ordered Sn0.25Ge0.5Si0.25Te2 (P-4)
functional: PBEsol
mass per unit volume: 5.439 g/cm³
average nearest-neighbor distance: 2.581 Å
cell length a: 6.059 Å
unit-cell edge length c: 10.92 Å
mean bond length between the Te site and its 2 nearest neighbours: 2.627 Å

ordered AlSb0.75P0.25 (P-43m)
functional: r2SCAN
mass per unit volume: 3.880 g/cm³
average nearest-neighbor distance: 2.524 Å
cell length a: 5.998 Å
mean interatomic distance between aluminum and its 4 nearest neighbouring atoms: 2.600 Å

SrCu2Ge2 (I4/mmm)
functional: r2SCAN
mass per unit volume: 6.489 g/cm³
average nearest-neighbor distance: 2.627 Å
cell length a: 4.250 Å
unit-cell edge length c: 10.20 Å
mean bond length between the Cu site and its 4 nearest neighbours: 2.466 Å
observed: a = 4.28, c = 10.31 Å

ordered Cs3TeSe0.5S0.5 (P3)
functional: r2SCAN
mass per unit volume: 4.038 g/cm³
average nearest-neighbor distance: 3.373 Å
cell length a: 9.619 Å
unit-cell edge length c: 5.972 Å
mean first-shell distance ⟨R⟩ for the Cs site: 4.130 Å

ZrTiZn (I4mm)
functional: r2SCAN
mass per unit volume: 6.203 g/cm³
average nearest-neighbor distance: 2.803 Å
cell length a: 3.165 Å
unit-cell edge length c: 10.93 Å
mean bond length between the Zn site and its 13 nearest neighbours: 2.994 Å

ordered In0.2Al0.8P (Cm)
functional: r2SCAN
mass per unit volume: 2.921 g/cm³
average nearest-neighbor distance: 2.384 Å
cell length a: 13.03 Å
b lattice parameter: 3.930 Å
unit-cell edge length c: 9.630 Å
cell angle beta (conventional cell): 119.5 deg

Cd2Pb2ZnSe5 (R3m)
functional: r2SCAN
mass per unit volume: 5.899 g/cm³
average nearest-neighbor distance: 2.670 Å
cell length a: 4.259 Å
unit-cell edge length c: 59.11 Å
mean bond length between the Pb site and its 4 nearest neighbours: 2.951 Å

In2AlGaB2As6 (P1)
functional: r2SCAN
mass per unit volume: 5.248 g/cm³
average nearest-neighbor distance: 2.250 Å
cell length a: 6.751 Å
b lattice parameter: 6.754 Å
unit-cell edge length c: 6.817 Å
mean first-shell distance ⟨R⟩ for the As site: 2.289 Å

Hf2CdN (Cmcm)
functional: r2SCAN
mass per unit volume: 12.26 g/cm³
average nearest-neighbor distance: 2.350 Å
cell length a: 3.235 Å
b lattice parameter: 17.95 Å
unit-cell edge length c: 4.510 Å
mean first-shell distance ⟨R⟩ for the Hf site: 2.241 Å

LaScIn2N4 (Cmmm)
functional: r2SCAN
mass per unit volume: 7.072 g/cm³
average nearest-neighbor distance: 2.335 Å
cell length a: 6.830 Å
b lattice parameter: 9.550 Å
unit-cell edge length c: 3.380 Å
mean bond length between the La site and its 6 nearest neighbours: 2.517 Å

Li2MgC2O6 (R-3m)
functional: HSE06
mass per unit volume: 2.367 g/cm³
average nearest-neighbor distance: 1.500 Å
cell length a: 4.888 Å
unit-cell edge length c: 16.09 Å
mean bond length between the Li site and its 16 nearest neighbours: 2.707 Å

In3Al2P3Sb2 (R3m)
functional: r2SCAN
mass per unit volume: 4.502 g/cm³
average nearest-neighbor distance: 2.538 Å
cell length a: 4.239 Å
unit-cell edge length c: 52.26 Å
mean bond length between the P site and its 4 nearest neighbours: 2.548 Å